First-principles data

With r2SCAN, we obtain for U5Si2B4 (space group No. 71) an average volume per atom of 14.6 Å³/atom.
With r2SCAN, we obtain for Na2PdGe (space group No. 194) an average volume per atom of 21.7 Å³/atom.
Calculations on AcTaO4 (space group No. 36) with r2SCAN yield a bulk modulus B_0 of 147 GPa.
Calculations on antiperovskite Mg3AsN (space group Pm-3m) with HSEsol yield a ΔH_f of -0.87 eV/atom.
With r2SCAN+U, we obtain for Ag6V2F9 (space group No. 15) (remark: the magnetic order is undecided) a largest site-resolved magnetic moment of 1.48 Bohr magnetons, a saturation magnetic polarisation J_s of 0.19 T, a magnitude of the spin polarization at the Fermi level of 72 % and a min(E_non-FM) − E_FM of 0.0 meV per magnetic atom.
Calculations on Sr2Ca5N10 (space group No. 12) with r2SCAN yield a net spin moment of 0.00 Bohr magnetons per atom.
With r2SCAN+rVV10, we obtain for CsTlBr4 (space group No. 88) a net spin moment of 0.00 Bohr magnetons per atom.
With r2SCANh, we obtain for Cd3BeS4 (space group No. 215) a calculated bandgap energy of 2.69 eV.
With PBE, we obtain for AuIrF7 (space group Imma) a ΔH_f of -1.28 eV/atom.
With r2SCAN+rVV10, we obtain for ClF2 (space group P-1) a net spin moment of 0.00 Bohr magnetons per atom.
With r2SCAN, we obtain for Ba3Sr4Pd (space group No. 87) a net spin moment of 0.02 Bohr magnetons per atom.
With r2SCAN+U, we obtain for LiFeCrF6 (space group No. 102) a ΔH_f of -2.93 eV/atom.
Calculations on the (110) face of B2 YMg (space group No. 221) with r2SCAN yield a work function of 3.65 eV.
Calculations on LiB6 (space group No. 221) with PBE yield an average volume per atom of 10.1 Å³/atom.
With r2SCAN, we obtain for Fe3Cr5S12 (space group No. 143) a ΔH_f of -0.82 eV/atom.
With PBE, we obtain for Tl2O (space group No. 225) a calculated bandgap energy of 0.00 eV.
Calculations on FeThI5Cl (space group P1) with r2SCAN+U yield a calculated bandgap energy of 2.73 eV.
With PBE, we obtain for Sr2Zn2As3 (space group No. 12) an average volume per atom of 24.5 Å³/atom. Experiment gives Sr2Zn2As3 (C2/m) a volume of 23.86 Å³/atom (173 K, diffraction).
With r2SCAN+rVV10, we obtain for TlZn3PS3 (space group No. 160) a calculated bandgap energy of 1.10 eV.
With r2SCAN+rVV10, we obtain for RbLuCl4 (space group No. 13) a calculated density of 3.62 g/cm3, an energy relative to the most stable decomposition products of 45 meV/atom and a cohesive energy of the solid of 4.30 eV/atom.
With HSE06, we obtain for BaCuSeF (space group No. 129) a calculated min. direct gap of 2.53 eV. When BaCuSeF (P4/nmm) is measured, the band gap is 3.0 eV (P4/nmm, 298 K, bulk, undoped).
Calculations on TmMg5Tl3 (space group Amm2) with r2SCAN yield a calculated density of 7.05 g/cm3 and a N(E_F) of 0.28 per eV per atom.
With PBE, we obtain for FeCr2O4 (space group Fd-3m) a net spin moment of 0.29 Bohr magnetons per atom. In experiments on it, the saturation moment per atom is 0.12 μB (spinel).
Calculations on ThFe3B2 (space group No. 191) with r2SCAN yield a calculated density of 9.51 g/cm3, an energy relative to the most stable decomposition products of 125 meV/atom, a cohesive energy of the solid of 5.54 eV/atom and a N(E_F) of 0.83 per eV per atom.
Calculations on Ba2InO2N (space group No. 36) with r2SCAN yield a net spin moment of 0.00 Bohr magnetons per atom.
With r2SCAN+U, we obtain for Na2WTcO6 (space group No. 225) an average volume per atom of 11.6 Å³/atom.
Calculations on Fe2VF6 (space group No. 136) with a study of an altermagnet's splitting in HSE06 (with r2SCAN+U's k-mesh correction) yield an average altermagnetic splitting ⟨ΔE⟩ from HSE06 of 0.012 eV.
Calculations on scheelite-type KTcO4 with r2SCAN yield a r2SCAN electronic dielectric constant of 2.71.
With r2SCAN, we obtain for MAX-phase Sc2GaC a ΔH_f of -0.62 eV/atom.
With r2SCAN+rVV10, we obtain for CrO3 (space group No. 146) a calculated density of 2.72 g/cm3, an energy relative to the most stable decomposition products of 158 meV/atom and a cohesive energy of the solid of 4.61 eV/atom. Experiment gives CrO3 (Ama2) a cohesive energy of 1733.6 kJ/mol (298.15 K, atomisation enthalpy at 298 K). Experiment gives CrO3 (orthorhombic, Ama2) a density of 2.81 g/cm³.
With r2SCAN, we obtain for CsTaB2O6 (space group No. 2) a calculated bandgap energy of 4.01 eV.
With r2SCAN, we obtain for CaFe2Cl6 (space group P-31m) (remark: the magnetic order is undecided) a net spin moment of 0.00 Bohr magnetons per atom.